Benchmark for orthorhombic ZrRuP

### Band gap
| source | value | notes |
|---|---|---|
| lab | 0 eV | a metal, no gap |
| vdW-DF-C09 | 0.00 eV | calculated |
| r2SCAN+rVV10 | 0.00 eV | calculated |
| LDA | 0.00 eV | calculated |
| r2SCAN | 0.00 eV | calculated |
| SCAN | 0.00 eV | calculated |
| PBEsol | 0.00 eV | calculated |
| PBE | 0.00 eV | calculated |

### Debye temperature
| source | value | notes |
|---|---|---|
| lab | 454 K | calorimetric, low-temperature specific heat |
| r2SCAN | 504 K | calculated |